| crystal | symmetry | experimental value | functional | volume [Å³ per atom] |
|---|---|---|---|---|
| LiPaBr<sub>6</sub> | C2/m, #12 | - | r2SCAN+rVV10 | 31.2 |
| (H3O)2SnCl6·8H2O | P21/c | volume 11.61 Å³/atom (diffraction) | r2SCAN+rVV10 | 11.0 |
| weberite Na<sub>2</sub>MgInF<sub>7</sub> | - | volume 13.16 Å³/atom (diffraction) | r2SCAN | 12.6 |
| Sc<sub>3</sub>CuAu<sub>2</sub> | P4/mmm, #123 | - | r2SCAN | 18.6 |